{"compound": "Rb6BiAs", "space_group": "P4/mmm", "method": "MACE-MPA-0 (machine-learned potential)", "volume [Å³ per atom]": 42}
{"compound": "ScPt3", "space_group": "Pm-3m", "system": "constrained to the GdPt3 lattice", "method": "PBE", "density of states within about 0.2 eV of the Fermi level [states/eV per atom]": 0.767, "mean Fermi velocity [10⁵ m/s]": 3.574}
{"compound": "Cs2ClBr", "space_group": "R-3m", "method": "PBEsol", "elastic constant C33 [GPa]": 18.09, "elastic constant C44 [GPa]": 10.37, "Poisson's ratio (Hill average)": 0.303, "longitudinal speed of sound in a polycrystal [km/s]": 2.456, "transverse speed of sound in a polycrystal [km/s]": 1.306, "elastic Debye temperature [K]": 123.3}
{"compound": "RbI", "space_group": "Fm-3m", "system": "constrained to the KI lattice", "method": "PBE+D3(BJ)", "hole mass (harmonic mean over directions) [m_e]": 0.904}
{"compound": "Cs2ZrCl3I3", "space_group": "R3m", "method": "PET-OMat-S (machine-learned potential)", "remark": "without LO-TO splitting", "highest zone-center phonon frequency [cm⁻¹]": 301}
{"compound": "Mg2Cd4ZnS7", "space_group": "R-3m", "system": "+2% (0001) biaxial strain", "method": "HSE06", "theoretical band gap [eV]": 1.4}
{"compound": "ScTaO4", "space_group": "P-1", "method": "PBEsol", "lattice constant a [Å]": 4.975, "lattice constant b [Å]": 5.113, "lattice constant c [Å]": 5.182, "density [g/cm³]": 7.416, "mean distance to the nearest neighbour [Å]": 1.983, "shortest distance from Sc to its first shell of neighbours [Å]": 2.060}
{"compound": "SiGe", "space_group": "P3m1", "system": "[0001] axis strained uniaxially by -2%", "method": "GW (G0W0 from PBE)", "theoretical smallest direct gap [eV]": 1.146}
{"compound": "Sc2O2S", "space_group": "P6_3/mmc", "system": "[1-100] axis strained uniaxially by +0.5%", "method": "PBEsol", "mean electron effective mass [electron masses]": 0.78}
{"compound": "TiNbCN", "space_group": "Cm", "method": "PBE", "density of states within about 0.4 eV of the Fermi level [states/eV per atom]": 0.344}
{"compound": "1T-ZrS2", "space_group": "P-3m1", "system": "on the lattice of ZrSe2", "method": "LDA", "lowest optical phonon at the zone centre (negative if imaginary) [cm⁻¹]": 152.4}
{"compound": "Cu2Ga2Se3Te", "space_group": "R3m", "method": "optB88-vdW", "density of states within about 0.2 eV of the Fermi level [states/eV per atom]": 0.463}
{"compound": "In2GaP2Bi", "space_group": "P3m1", "method": "LDA", "density of states within about 0.2 eV of the Fermi level [states/eV per atom]": 0.050, "shear modulus (Hill average) [GPa]": 30.04, "Young's modulus (Hill average) [GPa]": 77.40, "elastic constant C11 [GPa]": 108.0, "elastic constant C12 [GPa]": 42.19, "elastic constant C13 [GPa]": 33.18}
{"compound": "PbSiGe2", "space_group": "P3m1", "method": "LDA", "density of states within about 0.2 eV of the Fermi level [states/eV per atom]": 0.162}
{"compound": "AlN", "space_group": "F-43m", "method": "r²SCAN", "volume [Å³ per atom]": 10, "lab value": "AlN (P63mc): volume 10.43 Å³/atom (diffraction)"}
{"compound": "W2CoAl5", "space_group": "P4/mmm", "system": "[100] axis strained uniaxially by +1.5%", "method": "PBEsol", "density of states within about 0.2 eV of the Fermi level [states/eV per atom]": 0.436, "spin polarisation near the Fermi level [%]": -53.77, "largest spin moment on one atom [μB]": 1.263, "energy relative to the unstrained cell [meV/atom]": 1.437, "uniaxial stress, positive in tension [GPa]": 2.192}